Computed values

When B11 TiAg is calculated with PBEsol, the volume per atom is 17 Å^3/atom. In the lab, TiAg (P4/mmm) shows a volume of 17.17 Å³/atom (diffraction).

When hexagonal gallium nitride is calculated with LDA, the volume per atom is 11 Å^3/atom. Experiment gives it a volume of 11.52 Å³/atom (diffraction).

We ran PET-OMat-S (machine-learned potential) on AuCu3-type LuPd3 and found that its volume per atom is 17 Å^3/atom. As measured, it has a volume of 16.43 Å³/atom (diffraction).

We ran PBEsol on the yttrium cobalt silicide YCo2Si2 in I4/mmm and found that its volume per atom is 14 Å^3/atom.

We ran r2SCAN+D4 on zincblende gallium antimonide (under 6 GPa pressure) and found that its volume per atom is 26 Å^3/atom.

When AlB2-type molybdenum diboride (under 16 GPa pressure) is calculated with PBE, the volume per atom is 8 Å^3/atom. When MoB2 (P6/mmm) at ambient pressure is measured, the volume is 8.27 Å³/atom (diffraction).

We ran PBEsol on L12 LaPd3 in Pm-3m (-1.2% biaxial strain in the (001) plane) and found that its volume per atom is 18 Å^3/atom. When unstrained LaPd3 (Pm-3m) is measured, the volume is 18.85 Å³/atom (diffraction).

When rocksalt strontium selenide in Fm-3m is calculated with revPBE, the volume per atom is 32 Å^3/atom. As measured, SrSe (Fm-3m) has a volume of 30.23 Å³/atom (diffraction).

When beryllium fluoride (BeF2) in Fm-3m is calculated with PBEsol, the volume per atom is 8 Å^3/atom. Experiment gives BeF2 (P6222) a volume of 12.43 Å³/atom (diffraction).

When Y2TlAg intermetallic in Fm-3m is calculated with LDA, the volume per atom is 24 Å^3/atom.

We ran WC on GaAlBAs3 in P3m1 (+3% biaxial strain in the (11-20) plane) and found that its volume per atom is 21 Å^3/atom.

When B2 AuZn in Pm-3m (under 20 GPa pressure) is calculated with CHGNet 0.3.0 (machine-learned potential), the volume per atom is 14 Å^3/atom. In experiments on AuZn (Pm-3m) at ambient pressure, the volume is 16.23 Å³/atom (diffraction).

When BeZnS2 in P3m1 is calculated with PBEsol, the volume per atom is 17 Å^3/atom.

We ran MACE-MPA-0 (machine-learned potential) on beryllium (Be) in P6_3/mmc and found that its volume per atom is 8 Å^3/atom. When it is measured, the volume is 8.11 Å³/atom (diffraction).

We ran PBEsol on PtCu3 in Pm-3m and found that its volume per atom is 12 Å^3/atom.

When GaB3P4 in P-43m is calculated with PET-MAD-S 1.6 (machine-learned potential), the volume per atom is 14 Å^3/atom.

We ran PBE on wurtzite boron arsenide in P6_3mc and found that its volume per atom is 14 Å^3/atom. In the lab, BAs (F-43m) shows a volume of 13.63 Å³/atom (diffraction).

We ran MACE-MPA-0 (machine-learned potential) on TaMo2 intermetallic in I4/mmm and found that its volume per atom is 16 Å^3/atom.

We ran MACE-MPA-0 (machine-learned potential) on CaGaSiH in P3m1 (-3% isotropic strain within the (0001) plane) and found that its volume per atom is 16 Å^3/atom. Measurements on unstrained CaGaSiH (P3m1) find a volume of 17.26 Å³/atom (diffraction).

When Li8TeO3 in Pm-3m is calculated with PET-MAD-S 1.6 (machine-learned potential), the volume per atom is 11 Å^3/atom.

When rocksalt boron nitride is calculated with PBE, the volume per atom is 5 Å^3/atom. Experiment gives BN (F-43m) a volume of 5.91 Å³/atom (diffraction).

When AlBAs2 in P-4m2 is calculated with PBE+D3(BJ), the volume per atom is 18 Å^3/atom.

We ran vdW-DF2 on WMoGeSi in Pmm2 and found that its volume per atom is 17 Å^3/atom.

When cubic cadmium sulfide in F-43m is calculated with LDA, the volume per atom is 24 Å^3/atom. Experiment gives CdS (F-43m) a volume of 24.81 Å³/atom (diffraction).